Calculated properties

We ran GFN1-xTB (tight binding) on orthorhombic NbW2MoS8 (Pmm2) and found that its compression modulus is 58 GPa.
When orthorhombic SnSiO4 (C2221) (same cell size and shape as GeSiO4) is calculated with MACE-MPA-0 (machine-learned potential), the compression modulus is 16 GPa.
When trigonal MgZn5Se6 (P3m1) is calculated with SevenNet-0 (machine-learned potential), the compression modulus is 55 GPa.
We ran MACE-MPA-0 (machine-learned potential) on tetragonal CrTiCN (P4/mmm) and found that its compression modulus is 254 GPa.
We ran PBE+D3(BJ) on monoclinic ZrPtS4 (P2/c) and found that its compression modulus is 38 GPa.
We ran rVV10 on 3R graphite (carbon) (C2/m symmetry prior to optimization) and found that its compression modulus is 156 GPa. Experimentally, C (diamond, Fd-3m) has a bulk modulus of 443 GPa (298 K).
We ran PBEsol on orthorhombic GaAl2P2N (Imm2) and found that its compression modulus is 107 GPa.
When CoNi3Ge2Si2 (Pm) is calculated with MACE-MPA-0 (machine-learned potential), the compression modulus is 155 GPa.
We ran PBEsol on hexagonal TaZrN2 (P-6m2) and found that its compression modulus is 309 GPa.
When orthorhombic In2GaSb3 (Imm2) is calculated with r2SCAN, the compression modulus is 46 GPa.
We ran SevenNet-l3i5 (machine-learned potential) on tetragonal Hg4SSeTe2 (P4/mmm) and found that its compression modulus is 50 GPa.
When tetragonal K2SbNbO6 (P4/mmm) is calculated with SevenNet-0 (machine-learned potential), the compression modulus is 158 GPa.
We ran MEAM (force field) on Co15Al4 (P4/mmm) and found that its compression modulus is 185 GPa.
We ran PBEsol on trigonal Sc3Al2InN6 (P31m) and found that its compression modulus is 151 GPa.
We ran MACE-MPA-0 (machine-learned potential) on wurtzite SiGe and found that its compression modulus is 77 GPa.
When cubic CoFe (Pm-3m) is calculated with PBEsol, the compression modulus is 217 GPa. In experiments on it, the bulk modulus is 188 GPa (300 K).
When trigonal HgBe2STe2 (P3m1) is calculated with PBE, the compression modulus is 50 GPa.
When Li6CuZn (P-6m2) is calculated with PET-OMAD-S (machine-learned potential), the compression modulus is 24 GPa.
We ran PBE+D3(BJ) on hexagonal ReSSe (P63mc) and found that its compression modulus is 56 GPa.
When wurtzite cadmium telluride (P63mc) is calculated with PBE, the compression modulus is 37 GPa. Experimentally, CdTe (F-43m) has a bulk modulus of 42.4 GPa.
When tetragonal SnGeSeTe (P4/mmm) is calculated with PET-OMAD-S (machine-learned potential), the compression modulus is 55 GPa.
We ran PET-OMAD-S (machine-learned potential) on W4Nb (R-3m) and found that its compression modulus is 265 GPa.
When Sc2AgGeN4 (P-6m2) is calculated with SevenNet-0 (machine-learned potential), the compression modulus is 153 GPa.
We ran PBEsol on tetragonal MgScS2I (I-4m2) and found that its compression modulus is 53 GPa.
We ran PET-OMat-S (machine-learned potential) on PtCo2NiSi8 (R3m) and found that its compression modulus is 146 GPa.
When orthorhombic Zn3SeTe2 (Imm2) is calculated with PET-MAD-S 1.6 (machine-learned potential), the compression modulus is 50 GPa.
When cubic RuCo2Al (Fm-3m) is calculated with PBEsol, the compression modulus is 217 GPa.
When tetragonal Ba3HfZr2O9 (P4/mmm) is calculated with MACE-MPA-0 (machine-learned potential), the compression modulus is 153 GPa.
We ran PBE on cubic Li2LaSn (Fm-3m) and found that its compression modulus is 44 GPa.
We ran PW91 on zincblende indium(III) nitride and found that its compression modulus is 124 GPa. When InN (wurtzite, P63mc) is measured, the bulk modulus is 144 GPa (X-ray diffraction).
When GaN (P63/mmc) is calculated with PBEsol, the compression modulus is 219 GPa. Measurements on GaN (hexagonal, P63mc) find a bulk modulus of 194 GPa (Voigt average of measured single-crystal stiffnesses).
We ran PET-OMat-S (machine-learned potential) on orthorhombic VWN2 (Pmm2) and found that its compression modulus is 355 GPa.